Calculated properties

1. ScNiAg<sub>3</sub>Bi<sub>3</sub> (No. 156): r2SCAN+rVV10 magnetic moment 0.00 μB per atom
2. MgBeO<sub>2</sub> (No. 31): r2SCAN density 3.33 g/cm³, energy above competing phases 52 meV/atom, cohesive energy 5.72 eV/atom
3. MgNiMnO4 (Cmmm), (101) surface: r2SCAN+U surface energy 1.12 J/m²
4. Y<sub>4</sub>GaN<sub>5</sub> (No. 29): r2SCAN magnetic moment 0.00 μB per atom
5. bismuth zinc titanate (Bi<sub>2</sub>ZnTiO<sub>6</sub>) (No. 1): r2SCAN+D4 shear modulus 31 GPa, Young's modulus 75 GPa
6. scandium monoboride (ScB) (No. 63): r2SCAN (remark: the magnetic order is undecided) magnetic moment 0.12 μB per atom
7. KCaFeRu<sub>3</sub>P<sub>4</sub> (No. 25): r2SCAN largest atomic moment 1.64 μB, magnetisation 0.00 T, size of the spin polarisation at Fermi level 0.00 %, lead of parallel spins over the best other order -85 meV per magnetic atom
8. FeReF7 (C2/c): r2SCAN+U+rVV10 magnetic moment 0.00 μB per atom
9. CuPtCr<sub>3</sub>Te<sub>4</sub> (No. 156): r2SCAN (remark: the magnetic order is undecided) magnetic moment 0.43 μB per atom
10. Rb<sub>2</sub>HfW<sub>3</sub>O<sub>12</sub> (No. 166): r2SCAN+rVV10 formation energy -2.64 eV per atom
11. WC-type niobium(III) nitride: r2SCAN shear modulus 226.2 GPa, Young's modulus 553 GPa; vs measured: NbN (hexagonal epsilon-NbN, P63/mmc): shear modulus = 200.5 GPa (ceramic, 300 K, ultrasonic interferometry); NbN (hexagonal): Young's modulus = 480 GPa
12. ZrSe2S (P21/m), (001) surface: r2SCAN+rVV10 ionization energy 5.90 eV
13. BaSrIn<sub>2</sub>Se<sub>5</sub> (No. 61): r2SCAN density 5.12 g/cm³, energy above competing phases 40 meV/atom, cohesive energy 3.84 eV/atom
14. SrCa<sub>2</sub>Fe<sub>6</sub>As<sub>6</sub> (No. 12): r2SCAN calculated band gap 0.00 eV
15. LuMoO4F (P21/c), (10-2) surface: r2SCAN surface energy 0.50 J/m²
16. Rb<sub>2</sub>AgO(NO<sub>3</sub>) (No. 4): r2SCAN density 3.95 g/cm³, energy above competing phases 63 meV/atom, cohesive energy 3.46 eV/atom
17. Ca<sub>2</sub>MnAl<sub>3</sub> (No. 194), (10-10) facet: r2SCAN surface energy 1.03 J/m²
18. Mg<sub>3</sub>Mo<sub>2</sub>H<sub>18</sub> (No. 147): r2SCANh formation energy -0.13 eV per atom
19. Ba<sub>8</sub>Sc<sub>2</sub>Cr<sub>4</sub>Hf<sub>5</sub>V<sub>2</sub>As<sub>2</sub>O<sub>20</sub> (No. 123), double counting: following, bands: pbesol, kelvin: 600: PBEsol+DMFT at 600 K, paramagnetic paramagnet's gap by DMFT 0.0 eV, lasting local moment by DMFT 1.91 μB, instantaneous local moment by DMFT 2.74 μB
20. MoNi (P4/nmm), (102) surface, no spin: r2SCAN work function 4.88 eV
21. Hf<sub>4</sub>PtAu<sub>2</sub>Si (No. 38), (111) facet: r2SCAN surface energy 1.74 J/m²
22. Zr7C2 (P63/mmc): r2SCAN calculated band gap 0.00 eV
23. Mg<sub>3</sub>Pt<sub>5</sub>F<sub>24</sub> (No. 148): r2SCAN formation energy -2.14 eV per atom
24. Ti<sub>3</sub>MnO (No. 221): r2SCAN formation energy -1.21 eV per atom